compound & space group & case & method & remark & result & experimental value \\
\hline
tetragonal Pt₃Al & P4/mbm & substitutional Nb on the Pt site (Nb_Pt) (site 3 of 3), 1-in-24 replacement & PBEsol & - & N(E) within ~0.4 eV of EF 0.446 states/eV per atom & - \\
Ta₃W₂Mo₃ & Immm & (100) facet, thickness t = 6.4 Å & HSE06 & doubtful: the cells may differ in a second way, such as a distortion that only some of them made, so their differences needn't come from the stated change & N(E) within ~0.2 eV of EF 0.794 states/eV per atom & - \\
VW₃CN₃ & P3m1 & neutral N self-interstitial (Nᵢ), supercell size: 32 atoms & r2SCAN & - & maximum host-atom displacement Δr_max 0.663 Å & - \\
RbKNaSb & F-43m & - & PBEsol & - & E_f -0.40 eV/atom & - \\
Ac₂O₃ & P-3m1 & neutral O self-interstitial (Oᵢ), supercell size: 30 atoms, chemical potential limit: Ac-rich & r2SCAN & - & formation energy E_f 6.22 eV & - \\
AuIn & P6₃/mmc & (10-10) facet, thickness t = 14.9 Å & HISS+SOC & - & E_vac − EF 3.97 eV & - \\
C15 ZrCo₂ & - & - & HSE06 & - & N(E) within ~0.4 eV of EF 0.821 states/eV per atom & - \\
SrN₆ & Fddd & substitutional S on the N site (S_N) (3-fold site), 1-in-36 replacement & PBEsol & - & substitution energy 1.34 eV & - \\
Cs₂LiAgBr₃Cl & P4mm & - & PBEsol & - & volume per atom 32.6 Å^3/atom & - \\
Hf2S3 & R-3 & neutral H interstitial, 30-atom cell & r2SCAN & - & N(E) within ~0.4 eV of EF 0.335 states/eV per atom & - \\
Sn₂Te₃ & R-3m & - & r2SCAN+rVV10 & - & N(E) within ~0.4 eV of EF 0.473 states/eV per atom & - \\
MnMoP₂ & P6₃/mmc & neutral Mo vacancy (V_Mo), supercell size: 32 atoms & PBEsol & - & average outward displacement of the defect's nearest neighbors -0.097 Å; maximum host-atom displacement Δr_max 0.221 Å & - \\
antifluorite Mg₂Si & - & - & MS-PBEl & - & computed widest DOS gap near the Fermi level EF 0.416 eV; computed energy of the lowest unoccupied state relative to the highest occupied state 0.416 eV & band gap 0.77 eV (antifluorite, 0 K, indirect) \\
Ag₃PSe₄ & P-43n & substitutional Sn on the P site (Sn_P), 1-in-4 replacement & mBEEF & doubtful: it includes the strain energy of another functional's geometry & substitution energy -0.13 eV & - \\
TaSnS₃Se & P3m1 & - & rev-vdW-DF2 & - & N(E) within ~0.4 eV of EF 0.306 states/eV per atom & - \\
YTlSSe & P6₃mc & - & r2SCAN & - & directionally averaged hole effective mass (harmonic mean) 0.335 m_e & - \\
GeBi₄Te₇ & P-3m1 & substitutional P on the Te site (P_Te) (site 3 of 4), 1-in-21 replacement & MACE-MPA-0 (machine-learned potential) & doubtful: it includes the strain energy of another functional's geometry & substitution energy 1.23 eV & - \\
Ta₄WC₅ & I4/mmm & (001) facet, thickness t = 11.0 Å & MS0 & - & N(E) within ~0.2 eV of EF 0.336 states/eV per atom & - \\
Sc₅Te₂ & Cmcm & neutral Te self-interstitial (Teᵢ), supercell size: 28 atoms & r2SCAN & - & N(E) within ~0.4 eV of EF 0.862 states/eV per atom & - \\
Ag₂InSe₂S & Cc & (010) facet, thickness t = 12.5 Å & r2SCAN+D3(BJ)-ATM & - & N(E) within ~0.2 eV of EF 0.648 states/eV per atom & - \\
Ag₃TeS₃ & P2₁/m & (001) facet, thickness t = 8.1 Å & optB88-vdW & - & computed band gap 0.00 eV & - \\
A-site-ordered perovskite CaCu₃Mn₄O₁₂ & - & - & WC & - & largest on-site spin moment 2.453 μB & - \\
BaCo₂F₆ & P-31m & (11-20) facet, thickness t = 10.6 Å & PBEsol & - & largest on-site spin moment 2.584 μB & - \\
Zr3Sn & Cmcm & (001) surface, 7.7 Å film & r2SCAN & - & mean nearest-neighbour (NN) spacing 3.035 Å; film thickness t from the outermost nuclear positions 5.511 Å; minimum distance between any two atoms 2.983 Å & - \\
MgRuFeP₂ & I-4m2 & substitutional Pt on the Ru site (Pt_Ru), 1-in-5 replacement & r2SCAN & - & unit-cell parameter a 3.915 Å; unit-cell parameter c 9.065 Å; ⟨dNN⟩ (dopant site, 4-fold coordination) 2.346 Å; lattice volume change on a per-atom basis 0.493 % & - \\
PtAu₄Ag₄ & I4/mmm & - & PET-OMat-S (machine-learned potential) & without LO-TO splitting & top zone-centre optical mode 149 cm^-1 & - \\
CuF₃ & - & neutral F vacancy (V_F) in a sheet, supercell size: 32 atoms & HSE06 & - & height difference Δz between the highest and lowest atoms 2.207 Å; average outward displacement of the defect's nearest neighbors 0.176 Å; maximum host-atom displacement Δr_max 0.206 Å & - \\
HfZr₃S₆ & C2/m & - & vdW-DF3-opt1 & - & N(E) within ~0.4 eV of EF 0.410 states/eV per atom & - \\
Ge₂Si₃ & C2/c & (110) facet, hydrogen-terminated film, 4.7 Å thick & HSEsol & - & IP 5.73 eV & - \\
LaY₃Hf₂Zr₂O₁₄ & C2/m & - & r2SCAN & - & electron band mass 0.76 m_e & - \\
RbHgSbSe₃ & P2₁/c & (001) facet, thickness t = 12.6 Å & HISS & - & computed band gap 2.25 eV & bulk RbHgSbSe3 (P21/c): band gap 1.7 eV (powder, diffuse reflectance) \\
NbCoB₂ & Pnma & (010) facet, thickness t = 6.3 Å & r2SCAN & - & N(E) within ~0.2 eV of EF 0.547 states/eV per atom & - \\